GeSi2O6 (C222)
functional: PET-OMAD-S (machine-learned potential)
atomic volume: 14.7 Å^3/atom

ZrReS4 (P-6m2), -1% biaxial strain in the (0001) plane
functional: LDA+SOC
density of states within about 0.2 eV of the Fermi energy: 0.623 states/eV per atom

Ba3ZrTi2O9 (Pmm2), +2% uniaxial strain along [001], other dimensions held
functional: r²SCAN
electron effective mass m*: 0.82 m_0

Sb2Te3 (antimony tritelluride) (Pnma), +3% biaxial strain in the (100) plane, other dimensions held
functional: PBE+D3(BJ)
remark: doubtful
electron effective mass m*: 0.22 m_0

CuAu-ordered InGaSb2 (P-4m2)
functional: GGA-PBE
atomic volume: 33.6 Å^3/atom

CsCl-type IrGa (Pm-3m)
functional: WC
theoretical band-gap energy: 0.00 eV

WC-type NbN (P-6m2), at 9 GPa
functional: AM05
remark: doubtful
free-carrier plasma energy in the ab plane: 1.861 eV
free-carrier plasma energy in the c direction: 1.556 eV
observed: NbN (Fm-3m): plasma energy 8.89 eV (film, Drude-Lorentz fit to a published dielectric function), plasma energy 10.6 eV (film, ellipsometry)

CoAgInSb (Pmn21)
functional: GGA-PBE
ρ: 8.223 g/cc
average nearest-neighbor distance ⟨dNN⟩: 2.632 angstrom
a: 3.150 angstrom
unit-cell edge length c: 7.066 angstrom
average distance from the In site to its 6 nearest neighbors: 2.848 angstrom